[HSE06] ordered Rb0.5K1.5O3 in #167: calculated E_gap = 0.00 eV
[r2SCAN+rVV10] LaSe2F in Pm: volume = 25.1 Å³/atom
[r2SCAN] Na2In in C2221: shear modulus = 9.4 GPa, elastic modulus (E) = 23.8 GPa, Poisson coefficient = 0.26, mass density = 3.04 g/cm^3, bulk modulus = 16.4 GPa, elastic anisotropy (universal index) = 0.59
[r2SCAN] ordered ZnGa0.5Al4.5 in #123: reflectance dip wavelength = 720 nm, reflectance at the dip = 77 %
[r2SCAN] BaNi6Ga4 in #187: Ba 5p orbital occupancy per atom = 5.9, mean energy of the filled barium 5p states measured from the Fermi level = -12.94 eV, Ni 3d orbital occupancy per atom = 8.9, mean energy of the filled nickel 3d states measured from the Fermi level = -1.81 eV, Ga 4s orbital occupancy per atom = 1.3, mean energy of the filled gallium 4s states measured from the Fermi level = -6.79 eV
[HSE06] Ba2NpSnS6 in #14: calculated smallest direct band-gap energy E_g,dir = 1.96 eV
[r2SCAN] ScPd2Zn10 in #69: reflectance (λ = 450 nm) = 56 %, reflectance (λ = 550 nm) = 55 %, reflectance (λ = 633 nm) = 62 %, reflectance (λ = 650 nm) = 64 %
[r2SCAN+rVV10 shifted to the HSE06 gap] ordered Mg0.5Zn0.5Po in #122: n(E ⊥ c) at 589 nm = 3.16, RI at 589 nm (along c) = 3.17
[r2SCAN] 4H-Ge in #194: electron density-of-states effective mass = 0.21 m₀, effective density of states at the conduction band edge at 300 K = 2.5e+18 cm⁻³, energy separation between the two lowest conduction bands = 0.08 eV, hole effective mass m_h* = 0.36 m₀, effective hole mass for density of states calculations = 0.56 m₀, effective density of states in the valence band at 300 K = 1.1e+19 cm⁻³; vs lab value: Ge (diamond, Fd-3m): hole mass 0.3 m_e (300 K)
[r2SCAN+rVV10] SrBr2·6H2O in P321: volume = 11.1 Å³/atom; vs lab value: volume 11.54 Å³/atom (291 K, diffraction)
[r2SCAN] Ba2NiSn6 in P-3m1: mean atoms-in-molecules (AIM) charge on Ba = 1.24 e, mean atoms-in-molecules (AIM) charge on Ni = -0.54 e, mean atoms-in-molecules (AIM) charge on Sn = -0.32 e
[r2SCAN] Ti2MoSi in #123: resistivity–mean free path product along the worst axis = 19.4 ×10⁻¹⁶ Ω m²
[r2SCAN] UFeH6 in #12: magnetization M = 0.25 μB/atom
[r2SCAN] Ca2CePuN4 in #10: effective hole mass along a direction tilted 10° from the c axis = 0.63 m₀, hole effective mass along the b axis = 0.95 m₀, hole effective mass m_h* at 10° from the (100) normal = 3.3 m₀
[r2SCAN] Mg2CuAu4In in #166: reflectance (λ = 450 nm) = 76 %, reflectance (λ = 550 nm) = 79 %, reflectance (λ = 633 nm) = 73 %, reflectance (λ = 650 nm) = 73 %
[r2SCAN+rVV10] C6H6N2S in #14: shear modulus = 4.3 GPa, elastic modulus (E) = 11.7 GPa, Poisson coefficient = 0.35, mass density = 1.49 g/cm^3, bulk modulus = 12.4 GPa, elastic anisotropy (universal index) = 3.7